DFT results

- MgCd2Sc6In3 in C2/m: mBEEF electronic DOS in a window of about ±0.4 eV centered on the Fermi energy 0.729 states/eV per atom
- CrPd8 in I4/mmm, spin-restricted: rVV10 electronic DOS in a window of about ±0.4 eV centered on the Fermi energy 1.558 states/eV per atom
- MnN (manganese mononitride) in I4/mmm, -1% equibiaxial strain in (001): PBEsol electronic DOS in a window of about ±0.4 eV centered on the Fermi energy 0.578 states/eV per atom, maximum local spin moment 2.860 Bohr magnetons, magnetocrystalline anisotropy energy (positive for an easy axis) 0.078 meV/atom, orbital magnetic moment of the most magnetic element -0.005 Bohr magnetons, strain energy per atom 2.960 meV/atom, mean in-plane normal stress in the tension-positive convention -5.395 GPa [experimental value: unstrained MnN (theta-MnN, tetragonally distorted NaCl type, I4/mmm): ordered moment 3.3 μB (for Mn, 300 K, neutron powder diffraction)]
- In2Sc3Ga2As7 in I4mm: PBEsol electronic DOS in a window of about ±0.4 eV centered on the Fermi energy 0.373 states/eV per atom
- Cs4RbKBi2 in P-62m: PBEsol electronic DOS in a window of about ±0.4 eV centered on the Fermi energy 0.752 states/eV per atom, E − E(P-6m2 ordering) -0.996 meV/atom
- CaFeNiSi2 in I-4m2: r²SCAN+rVV10 electronic DOS in a window of about ±0.4 eV centered on the Fermi energy 0.480 states/eV per atom
- HfSnSe2Te2 in P3m1, lattice fixed to that of HfTiSe2Te2: r²SCAN+D3(BJ) electronic DOS in a window of about ±0.4 eV centered on the Fermi energy 0.270 states/eV per atom
- FeIr4 in C2/m, -1% equibiaxial strain in (001): PBEsol electronic DOS in a window of about ±0.4 eV centered on the Fermi energy 0.959 states/eV per atom, maximum local spin moment 2.296 Bohr magnetons, strain energy per atom 5.517 meV/atom, mean in-plane normal stress in the tension-positive convention -6.681 GPa
- B4Al3NAs6 in R3m: PBEsol electronic DOS in a window of about ±0.4 eV centered on the Fermi energy 0.103 states/eV per atom
- TiFeCoSi in P4222: OFR2 electronic DOS in a window of about ±0.4 eV centered on the Fermi energy 0.484 states/eV per atom, spin polarization near the Fermi level 62.67 %, maximum local spin moment 0.661 Bohr magnetons
- Ta2Mo2S7Te in P3m1, +1% [1-100] uniaxial strain: r²SCAN+D3(BJ) electronic DOS in a window of about ±0.4 eV centered on the Fermi energy 0.348 states/eV per atom, strain energy per atom 1.056 meV/atom, uniaxial stress (tension positive) 1.858 GPa
- TaTiNbW4Cr in R-3m, R-3m order with 0% unlike pairs: HSE06 electronic DOS in a window of about ±0.4 eV centered on the Fermi energy 0.646 states/eV per atom